Computed values

## Fe5(OH)4F6 (space group P-1)
r2SCAN+U results
ΔH_f: -1.9 eV per atom

## Cu1 F6 Fe1 (space group R3̄), element: Cu
PBEsol+U+V (U and V by linear response) results
maximum local magnetic moment (PBEsol+U+V): 3.94 μ_B

## Mn3HF5 (space group Pmn21)
r2SCAN+U results
calculated minimum direct band gap: 4.26 eV

## Cu3 Te2 Tl1 (space group C2/m)
DFT (r2SCAN) results
density ρ: 7.82 g/cc
decomposition energy ΔE_d (compound minus competing phases): 28 meV/atom
atomization energy per atom: 3.19 eV per atom

## CsSn2Se5 (space group C2)
hybrid DFT (HSE06) results
calculated minimum direct band gap: 2.31 eV

## Ag1 Br6 Cr1 Cs2 (space group Fm3̄m)
r2SCAN+U results
ΔH_f: -1.3 eV per atom

## Gd2 Mg1 S3 Se1 (space group R3̄m)
DFT (r2SCAN) results
atomic volume: 26 Å³ per atom

## H1 Na1 O1 (space group Pbcm)
r2SCAN+rVV10, at 300 K with vibrations results
equilibrium volume at 300 K (r2SCAN + phonons): 9.75 Å³ per atom
experimental value: H1 Na1 O1 (P21/m): volume 10.98 Å³/atom (diffraction)

## F6 Na1 Rb2 Tl1 (space group Fm3̄m)
DD-r2SCANH with spin-orbit coupling results
minimum direct energy gap less the fundamental gap with the dielectric-dependent hybrid DD-r²SCANH: 0.00 eV

## Br3 Lu1 (space group R3̄c)
r2SCAN+rVV10 results
calculated band-gap energy: 4.2 eV

## C1 Mn3 Ru1 (space group P4̄m2)
DFT (r2SCAN) results
density ρ: 7.75 g/cc
decomposition energy ΔE_d (compound minus competing phases): 148 meV/atom
atomization energy per atom: 4.69 eV per atom
Fermi-level density of states: 0.84 per eV per atom

## Al3 O6 V1 (space group P1̄)
r2SCAN+U results
density ρ: 4.23 g/cc

## Br2 Pb1 Te1 Tl2 (space group I4/mmm)
hybrid DFT (HSE06) results
calculated minimum direct band gap: 1.80 eV

## Ba1 Cd1 Ga4 O8 (space group Imm2)
hybrid DFT (HSE06) results
ΔH_f: -2.0 eV per atom

## As2 Cs2 Sn1 (space group Ibam)
HSEsol results
calculated minimum direct band gap: 1.96 eV
density ρ: 4.57 g/cc
decomposition energy ΔE_d (compound minus competing phases): -54 meV/atom

## Hf3 Li3 N5 (space group R3m)
DFT (r2SCAN) results
calculated minimum direct band gap: 1.38 eV

## Ba2 Be1 H6 (space group C2)
hybrid DFT (HSE06) results
calculated minimum direct band gap: 4.23 eV

## Ag1 Co1 S2 (space group R3m)
hybrid DFT (HSE06) results
calculated minimum direct band gap: 2.15 eV

## Li1 O4 V2 (space group P4₁)
r2SCAN+U results
density ρ: 4.07 g/cc
decomposition energy ΔE_d (compound minus competing phases): 20 meV/atom

## Ni4 Pt1 Si3 Sr1 (space group Cmcm)
DFT (r2SCAN) results
net magnetic moment μ: 0.0 μ_B/atom

## B2 Cu2 O6 Sr1 (space group I4̄2m)
DFT (r2SCAN) results
net magnetic moment μ: 0.0 μ_B/atom

## B19 MoRh (space group Pmma)
DFT (r2SCAN) results
calculated band-gap energy: 0.0 eV
experimental value: MoRh (phase not stated): band gap 0 eV (a metal, no gap)

## LiLa3MnSb4 (space group I212121)
DFT (r2SCAN) results
ΔH_f: -1.0 eV per atom

## Bi1 Cs1 K2 (space group Fm3̄m)
DFT (r2SCAN) results
density ρ: 4.11 g/cc
decomposition energy ΔE_d (compound minus competing phases): -13 meV/atom
atomization energy per atom: 1.70 eV per atom